Computed values

r²SCAN+rVV10 run on Zn2Co2La4LiNaB2 (P4mm) finished: enthalpy of formation = -0.25 eV/atom
DFT-r2SCAN run on Hg2Ti(001) surface (I4/mmm), slab: large finished: ΔE_F* (r2SCAN) = -0.12 eV
DFT-r2SCAN run on Ta2ZnO6 (P-31m) finished: calculated bandgap energy = 3.53 eV; vs experiment: Ta2ZnO6 (Pbcn): band gap 4.36 eV
BEEF-vdW, on RPBE's structures run on Al2Ga6ZnTi2Hf(113) surface (P4/mmm), slab: large finished: H adsorption energy (BEEF-vdW) = -0.13 eV, N adsorption energy (BEEF-vdW) = -0.64 eV, BEEF-vdW adsorption energy of H relative to that of N = 0.51 eV
DFT-HSE06 run on double perovskite TaScBa2O6 finished: calculated direct band gap = 4.70 eV, density = 7.13 g/cm³, signed distance to the hull of all other phases (positive above) = -88 meV atom⁻¹; vs experiment: band gap 4.66 eV (powder, diffuse reflectance)
DFT-r2SCAN run on AlFe2B2 (Pbam) finished: enthalpy of formation = -0.33 eV/atom
DFT-r2SCAN run on Zr8Cu3N8S6(0001) surface (R-3m), slab: large finished: ΔE_H* (r2SCAN) = 0.28 eV, OH adsorption energy (r2SCAN) = 0.94 eV, E_ads(H) − E_ads(OH) (r²SCAN) = -0.66 eV
DFT-r2SCAN run on PdZnSe2(001) surface (P42/mmc) (remark: may be polar) finished: specific surface energy = 1.37 J m⁻²
DFT-r2SCAN run on K3InS3 (C2/m) finished: enthalpy of formation = -1.28 eV/atom
DFT-PBEsol run on CsK2 (Fd-3m) finished: shear modulus G = 2 GPa, Young modulus = 4 GPa
r²SCAN with spin-orbit coupling run on ReW7CuSr23O48 (P1) finished: r²SCAN spin-splitting energy ΔE at the VBM = 6 meV, r²SCAN linear spin-splitting constant α_VBM = 0.03 eV Å, Rashba contribution to the spin texture at the valence band edge (r2SCAN) = 0.00 %, spin-orbit split-off energy ΔSO of the conduction band in r2SCAN = 0.48 eV, spin splitting at the bottom of the conduction band with the r2SCAN meta-GGA = 0.000 meV
HSE06, as a correction to r²SCAN+rVV10 run on Li2CdSiS4 (I-42m), (001) surface finished: HSE06 ionization potential of the most stable surface = 7.37 eV, electron affinity (EA) from the HSE06 hybrid functional = 4.94 eV
DFT-r2SCAN run on Pd6Y2B (P4/mmm) finished: density = 9.35 g/cm³, signed distance to the hull of all other phases (positive above) = 47 meV atom⁻¹, cohesive energy = 5.13 eV/atom, density of states at the Fermi level = 0.39 per eV per atom
G₀W₀@r²SCAN run on CaBa2O3 (P-3m1) finished: offset of the lowest direct bandgap above the fundamental bandgap in one-shot GW before excitonic corrections = 0.13 eV
DFT-r2SCAN run on Cu3AgI4 (P-43m) finished: shear modulus G = 11 GPa, Young modulus = 31 GPa
a learned potential, on a structure that the potential relaxed and DFT didn't run on Nb3LaO9 (P21/m) finished: MLIP-relaxed volume (no DFT relaxation) = 12.03 Å³/atom, energy of formation ΔEf from a machine-learned interatomic potential at the geometry optimized with that potential rather than DFT = -3.129 eV/atom, MLP-predicted formation energy with respect to competing phases for a structure relaxed by the MLP only, without DFT = -2 meV atom⁻¹